- GeGa2Te4 (R-3m): rVV10 (remark: without LO-TO splitting) maximum zone-center phonon frequency (no LO-TO splitting) 167 cm^-1
- Y2NiZnSi2 (Pmm2, No. 25), pressure: 5 GPa: PET-OMat-S (machine-learned potential) (remark: doubtful: it relaxed to a cell whose proportions differ from the given one's by over 8%; without LO-TO splitting) maximum zone-center phonon frequency (no LO-TO splitting) 367 cm^-1
- SeO2 (selenium dioxide) (P2_12_12_1, No. 19): r²SCAN (remark: without LO-TO splitting) maximum zone-center phonon frequency (no LO-TO splitting) 975 cm^-1
- Mg2LaTaO6 (C2/m, No. 12): PBEsol (remark: without LO-TO splitting) maximum zone-center phonon frequency (no LO-TO splitting) 795 cm^-1
- Ag2ZnGeTe4 (I-4, No. 82), +1.2% [100]/[001] shear strain: MACE-MPA-0 (machine-learned potential) (remark: without LO-TO splitting) maximum zone-center phonon frequency (no LO-TO splitting) 183 cm^-1
- Na2In2OSe3 (C2, No. 5), using the Na2Ga2OSe3 cell parameters: PBEsol (remark: without LO-TO splitting) maximum zone-center phonon frequency (no LO-TO splitting) 550 cm^-1
- BN (boron nitride) (Fmm2, No. 42): r²SCAN+rVV10 (remark: without LO-TO splitting) maximum zone-center phonon frequency (no LO-TO splitting) 1373 cm^-1 [experiment: BN (hexagonal, AA' stacking, P63/mmc): highest zone-centre phonon = 1367 cm⁻¹ (infrared spectroscopy)]
- CuPdAg4 (C2/m, No. 12): HISS (remark: without LO-TO splitting) maximum zone-center phonon frequency (no LO-TO splitting) 187 cm^-1